PBEsol run on Li₇NbO₆ (No. 146), -1% biaxial strain in the (0001) plane finished: calculated band gap = 3.85 eV
GW (G₀W₀@PBE) run on Ga₂O₃ (No. 160) finished: calculated band gap = 3.54 eV [measured: Ga2O3 (phase not stated): band gap 4.6 eV (probably optical gap)]
GW (G₀W₀@PBE) run on HfSiC2 (P63mc) finished: calculated band gap = 1.43 eV
HSE06@PBE run on GaInS₃ (No. 12), +1% biaxial strain in the (001) plane, other dimensions held finished: calculated band gap = 1.60 eV [measured: unstrained GaInS3 (P61): band gap 2.73 eV (imaging spectroscopic ellipsometry)]